Simulation summary

rhombohedral NbIO6 (R-3) by r2SCAN => net moment 0.00 μB per atom
triclinic Zr2SeS2 (P-1) by a learned potential, on a structure that the potential relaxed and DFT didn't => volume by a learned potential, on a structure that it relaxed and DFT didn't 21.20 Å³ per atom, formation energy by a learned potential, on a structure that it relaxed and DFT didn't -1.708 eV per atom, energy above rivals by a learned potential, on a structure that it relaxed and DFT didn't 49 meV per atom
Cd2TlAsTe (P3m1) by r2SCANh => energy of formation -0.35 eV per atom
CaPtSn (Pnma) by r2SCAN => share of sunlight that a flat surface absorbs 43 %, plasmonic quality −ε1/ε2 at 633 nm 0.33, reflectance at 633 nm 56 %, transmittance of daylight through a film 10 nm thick 43 %
orthorhombic SbF3 (antimony(III) fluoride) (Ama2) by HSE06 => calculated least direct gap 6.35 eV
rhombohedral Pd4Y3 (R-3) by r2SCAN => net moment 0.00 μB per atom
rhombohedral RbIO3 (rubidium iodate) (R3m) by r2SCAN+rVV10 => energy of formation -1.07 eV per atom
tetragonal Pb5AuLa (P4/mmm) by r2SCAN => density 10.93 g/cm³, energy above competing phases 119 meV/atom, cohesive energy 3.32 eV/atom, states at Fermi level 0.39 per eV per atom
tetragonal ScLiS2 (I4_1/amd) by r2SCAN => net moment 0.00 μB per atom
B2 ZrCo (Pm-3m) by r2SCAN => largest atomic moment 1.50 μB, magnetisation 0.35 T, size of the spin polarisation at Fermi level 56 %
tetragonal LuAsO4 (lutetium orthoarsenate) (I4_1/a) by an optimally tuned hybrid (PBE-based, with a spin-orbit correction) => calculated excess of the least direct gap over the band gap, by the optimally tuned hybrid 0.00 eV
SrCa2C3S (P21) by BEEF-vdW, at 0 K, by one route => spontaneous polarisation 4.9 μC/cm²
hexagonal Tc3Re (P-6m2) by PBEsol => coherence length without defects 53 nm, product of λ and the phonons' mean square energy 310 meV², spread of the superconducting gap over the Fermi surface 47 %, London penetration depth without defects 36 nm, logarithmic mean energy of the phonons that couple 17.8 meV
cubic CuCl (cuprous chloride) (Fm-3m) by r2SCAN => static permittivity 74.1 [experiment: CuCl (F-43m): static permittivity 10 (293 K, at 3 MHz)]
rhombohedral HgBa2Br6 (R-3) by HSE06 => calculated band gap 3.14 eV
cubic OsZrSb (F-43m) by isotropic Eliashberg theory in PBEsol => superconducting temperature by isotropic Eliashberg theory 5.4 K
rhombohedral Al7Hf6 (R-3m) by PBEsol, quasi-harmonic to first order => mean linear thermal expansion at 300 K by PBEsol 8.8 10⁻⁶/K, mean linear thermal expansion from 300 to 1000 K by PBEsol 9.4 10⁻⁶/K, mean Grüneisen parameter at 300 K by PBEsol 1.50, thermal pressure coefficient at 300 K by PBEsol 3.19 MPa/K
monoclinic Rh2PtCaO6 (C2/m), temperature: 300 by Boltzmann equation in PET-MAD, on a structure that the potential relaxed and DFT didn't => share of the lattice thermal conductivity that is tunnelling between modes at 300 K by the Boltzmann equation in a learned potential 1 %, share of the heat-carrying phonons' scattering that is by four-phonon collisions at 300 K by the Boltzmann equation in a learned potential 5 %, free path beyond which half of the heat is carried at 300 K by the Boltzmann equation in a learned potential 60.4 nm
orthorhombic HgMg2 (Pnma) by r2SCAN => share of sunlight that a flat surface absorbs 21 %, plasmonic quality −ε1/ε2 at 555 nm 0.92, reflectance at 555 nm 77 %, transmittance of daylight through a film 10 nm thick 16 %, contrast of the reflectance between polarisations at 555 nm 1 points
2H-TaLiS2, temperature: 300 by r2SCAN => lattice thermal conductivity in its best direction at 300 K by the Boltzmann equation in r2SCAN 18.43 W/(m K), lattice thermal conductivity in r2SCAN at 300 K in the worst direction 2.30 W/(m K), ratio of the lattice thermal conductivity in r2SCAN at 300 K in the best direction to that in the worst 8.0, mean lattice thermal conductivity with one isotope of each element at 300 K by the Boltzmann equation in r2SCAN 13.16 W/(m K), mean width of the phonons, as a share of their frequency, in r2SCAN at 300 K 1.5 %, share of the lattice thermal conductivity that is tunnelling between modes at 300 K by the Boltzmann equation in r2SCAN 1 %
triclinic ZrSc2O5 (P-1) by LDA => density 4.81 g/cm³
monoclinic Ga2BaPH2 (Cm) by r2SCAN => calculated least direct gap 1.26 eV
orthorhombic Pt3IrSr4 (Pmma) by r2SCAN+rVV10 => density 8.65 g/cm³, cohesive energy 4.89 eV/atom, states at Fermi level 0.274 per eV per atom
Pb3GeS4 (P-1) by r2SCAN => volume 25.8 Å³ per atom
hexagonal KP2N3F2 (P-6) by r2SCAN => volume 15.3 Å³ per atom
orthorhombic ZrPbS3 (Pnma) by G0W0 with spin-orbit coupling => calculated band gap 1.59 eV
cubic SnPdTe (F-43m) by r2SCAN => density 7.92 g/cm³, energy above competing phases 165 meV/atom, cohesive energy 3.49 eV/atom, states at Fermi level 0.13 per eV per atom
rhombohedral Al3RuLa2 (R-3m) by PBE => energy of formation -0.46 eV per atom
tetragonal Ga8Cu3Pt (P4/mmm), wavelength: 532, thickness: 10 by r2SCAN, from the optical spectrum => plasma energy of the free electrons 6.47 eV
tetragonal LiReO4 (lithium rhenate(VII)) (I4_1/a) by r2SCAN => volume 12.9 Å³ per atom [experiment: LiReO4 (P-1): volume 14.47 Å³/atom (diffraction)]
Ge(NH2)2 (C2/c) by HSE06 => calculated band gap 1.73 eV
orthorhombic PdBa2O3 (Immm) by r2SCAN, averaged at 300 K => mean hole mass 2.04 mₑ